DFT results

Within HSE06, a (010)-oriented orthorhombic Au2 Ba1 Ge1 Te4 surface [I222] (4.0 Å thick film) is found to have a computed minimum direct energy gap of 2.268 eV. The (001) face of VP$_{4}$ (vanadium tetraphosphide) [No. 15] (d$_{slab}$ = 5.4 Å) was studied in r2SCAN, where its DOS within ~0.2 eV of E$_{F}$ equals 0.391 states/eV per atom. Within optB88-vdW, a neutral Hf vacancy (site 6 of 6) in Hf6TiC5N2 [Cm] (42-atom cell) is found to have a DOS within ~0.4 eV of E$_{F}$ of 0.183 states/eV per atom. Within r2SCAN, a $\mathrm{W_{Ge}}$ center in ilmenite-type magnesium metagermanate [No. 148] (1/8 substitution) is found to have a total spin moment m$_{s}$ of the cell of 2 μB. TiBr$_{2}$I [No. 63] was studied in LDA, where its DOS within ~0.4 eV of E$_{F}$ equals 1.190 states/eV per atom and its maximum local spin moment equals 0.152 μB. the (010) GaNi$_{2}$Y$_{2}$ surface [No. 71] (d$_{slab}$ = 13.2 Å) was studied in PBEsol, where its surface energy equals 1.51 J m⁻². The (110) surface of Y3Sc7 [C2/m] (9.0 Å film) was studied in SG4, where its vacuum work function equals 2.95 eV. Within HSE06, a (010) film of NbW (about 11 Å thick ({100} on the underlying cubic axes), with Re for the outermost W) is found to have a computed bandgap of 0.00 eV. Within PBEsol, a $\mathrm{V_{Cu}}^{0}$ center (site 2 of 7) in ZnCu$_{14}$Mn [No. 38] (48-atom supercell) is found to have a DOS within ~0.4 eV of E$_{F}$ of 0.411 states/eV per atom, a DOS spin polarization near E$_{F}$ of -26.43 %, a total spin moment m$_{s}$ of the cell of 11.52 μB and a maximum local spin moment of 3.498 μB. Within PBEsol, In$_{3}$PAs$_{2}$ [No. 186] is found to have a computed HOMO-LUMO energy gap ΔE$_{HL}$ of 0.000 eV. Within PBEsol+DMFT, CoCs$_{2}$S$_{2}$F [No. 164] is found to have a largest long-lived d-shell local moment in the paramagnetic state of 0.000 μB and a maximum instantaneous local moment of a d shell of 1.320 μB. A neutral Ca vacancy in Rb4CaBr6 [R-3c] (44-atom cell) was studied in r2SCAN, where its total spin moment m$_{s}$ of the cell equals 2 μB and its maximum local spin moment equals 0.177 μB. Within r2SCAN, Zn$_{8}$CS$_{7}$ [No. 186] (two widely spaced dopants) is found to have a computed widest band gap in the vicinity of the Fermi level of 2.582 eV and a computed HOMO-LUMO energy gap ΔE$_{HL}$ of 0.000 eV. Within SCAN0, AgSc$_{5}$SeS$_{7}$ [No. 160] (remark: doubtful: it includes the strain energy of another functional's geometry) is found to have a mixing enthalpy with respect to F$\bar{4}$3m Sc$_{5}$AgS$_{8}$ and F$\bar{4}$3m Sc$_{5}$AgSe$_{8}$ of 2.105 meV per atom. A neutral Nb vacancy (site 1 of 2) in Nb3V2N5 [P-6m2] (40-atom cell, from the pure elements) was studied in PBEsol, where its energy of formation equals 3.89 eV. A (010) film of Ba3In2Bi4 (about 7 Å thick (on the ordered crystal's own axes), with Al for the outermost In) was studied in r2SCAN, where its IP equals 3.16 eV. Within r2SCAN+D3(BJ), the (11-20) surface of LaY4Se5 [R-3m] (4.0 Å film) is found to have a vacuum work function of 2.89 eV. A $\mathrm{I_{i}}^{0}$ center in Cu$_{2}$AgI$_{4}$ [No. 111] (28-atom supercell) was studied in r2SCAN, where its max. displacement of host atoms equals 1.890 angstrom. Within LDA, InAgAuY [No. 216] is found to have a DOS within ~0.2 eV of E$_{F}$ of 0.382 states/eV per atom and a mean magnitude of the group velocity on the Fermi surface of 7.460 10⁵ m/s. InRh$_{2}$Mn [No. 123] (-1% biaxial strain in the (001) plane) was studied in PBEsol, where its unit-cell edge length a equals 3.059 angstrom and its c-axis length equals 6.272 angstrom. Ga substituting for Zn (site 2 of 3) in Sr2Zn4InAl3 [C222] (1 in 12) was studied in HSE06, where its DOS within ~0.4 eV of E$_{F}$ equals 0.305 states/eV per atom. Within OFR2, HgZn$_{7}$Se$_{2}$Te$_{4}$S$_{2}$ [No. 1] (remark: doubtful: it includes the strain energy of another functional's geometry) is found to have a ΔE$_{f}$ of -0.56 eV/atom. Measurements on bulk Cs2TeBr6 (Fm-3m) find an optical gap of 2.2 eV (optical). the (111) vacancy-ordered double perovskite cesium hexabromotellurate surface [No. 225] (d$_{slab}$ = 12.6 Å) was studied in HSE06, where its computed bandgap equals 2.94 eV. Within HSE06, a (101)-cut slab of Ag$_{4}$RuY$_{5}$ (thickness ≈ 10 Å, indices referred to the ordered cell, Zn substituted for the outermost Ag) is found to have a vacuum work function of 3.40 eV. Al$_{5}$Cu$_{3}$Ag$_{2}$ [No. 8] was studied in PBEsol, where its DOS within ~0.4 eV of E$_{F}$ equals 0.228 states/eV per atom. Within HISS, a $\mathrm{Zn_{Cu}}$ center in CuAuV$_{4}$C$_{2}$ [No. 187] (1/4 substitution) is found to have a DOS within ~0.4 eV of E$_{F}$ of 0.480 states/eV per atom. AuK$_{3}$Br$_{2}$ [No. 71] was studied in PBEsol, where its mean atomic volume equals 35.6 Å3/atom. Within PET-OMAD-S (machine-learned potential), a $\mathrm{V_{Pd}}^{0}$ center in AuPd [No. 51] (32-atom host supercell, Au-rich regime) is found to have an energy of formation of 1.04 eV. Within PBEsol, a $\mathrm{Al_{In}}$ center in In$_{3}$Se$_{4}$ [No. 215] (16.7% Al substitution) is found to have a DOS within ~0.4 eV of E$_{F}$ of 0.285 states/eV per atom. Within r2SCAN, a $\mathrm{V_{Ir}}^{0}$ center in Co$_{3}$IrRu$_{3}$Ta [No. 115] (pure-element reservoirs, 32-atom supercell) is found to have an energy of formation of 2.67 eV. Within r2SCAN, I substituting for Te in BaAg3Te3 [R-3] (1 in 12) (remark: doubtful: a label or description may not fit the structure that was computed) is found to have a doped-site bond distance d$_{avg}$, averaged over the 4 nearest neighbours of 3.301 angstrom. Bi substituting for S (site 1 of 3) in wurtzite-stannite Cu2ZnGeS4 [Pmn21] (1 in 16) was studied in r2SCAN+D3(BJ) (remark: doubtful: it includes the strain energy of another functional's geometry), where its substitution energy E$_{sub}$ equals 2.84 eV.